formula; symmetry; case; method; V/N [A^3/atom]; experiment
GaN; #187; -; r2SCAN+rVV10; 13; GaN (P63mc): volume = 11.52 Å³/atom (diffraction)
AlB7P8; #44; -; GFN1-xTB (tight binding); 16; -
In2GeGa2Te5; #160; -; DFT-PBEsol; 27; -
ScAu2; #139; -; DFT-PBEsol; 18; -
Pb2SnTiO6; P4mm; at 3 GPa; DFT-PBEsol; 13; -
La5Sb3; #193; -; DFT-PBE; 33; -
A15 Nb3Sb; -; -; DFT-PBEsol; 18; volume = 18.19 Å³/atom (diffraction)
MoTeSe; #160; ε_biax = +1% in the (0001) plane; MACE-MPA-0+D3(BJ) (machine-learned potential); 22; -
vacancy-ordered double perovskite K2SnBr6; #225; -; vdW-DF-cx; 33; -
ordered Mg0.5Zn0.5O; #26; +1% uniaxial strain parallel to [100]; rigid-ion Morse (force field); 12; -
LiF; #225; pressurized to 20 GPa; DFT (LDA); 6; LiF (Fm-3m) at ambient pressure: volume = 8.17 Å³/atom (diffraction)
Si3C; #115; -; DFT-PBEsol; 15; -
ordered W0.5Mo0.5PAs; #8; -; vdW-DF-cx; 16; -
HfN; #194; -; AM05; 12; HfN (Fm-3m): volume = 11.53 Å³/atom (diffraction)
In4GaP5; Imm2; -1.2% uniaxial strain along [001]; DFT-PBEsol; 24; -
2H-WSe2; -; -1.2% uniaxial strain parallel to [0001]; optB88-vdW; 21; unstrained WSe2 (P63/mmc): volume = 20.26 Å³/atom (diffraction)
PbCdS2; #166; -; PET-MAD-S 1.6 (machine-learned potential); 23; -
FeNi2O3; P-3m1; -; CHGNet 0.3.0 (machine-learned potential); 10; -
rhombohedral BiAlO3; R3c; -; LAK; 11; -
CuSn2GeO4; #8; pressurized to 2 GPa; rev-vdW-DF2; 14; -
Ga2TeS; R-3m; -; DFT-PBEsol; 21; -
γ-Bi2Sn2O7; -; pressurized to 3 GPa; DFT-PBEsol; 13; -
SnMoTe4; #156; -; rev-vdW-DF2; 28; -
Hg3SSeTe; #156; -; MACE-MPA-0 (machine-learned potential); 32; -
NiAuIn2; #10; -; DFT (LDA); 19; -
AuPb4; #68; -; DFT-PBEsol; 28; -
Ti3MoCo2; Fmm2; -; DFT-PBE; 14; -
InAl2P2As; #156; -; DFT (LDA); 22; -
HfSnSSe3; #156; pressurized to 3 GPa; DFT (LDA); 22; -
CsFeNiF5; #74; -; PBE+U; 17; -
ordered Cd0.5Hg0.5S0.75Se0.25; #156; ε_biax = +2% in the (10-10) plane; DFT (r2SCAN); 27; -
diamond-cubic Sn; -; pressurized to 1.5 GPa; RPBE; 36; Sn (Fd-3m) at ambient pressure: volume = 34.19 Å³/atom (diffraction)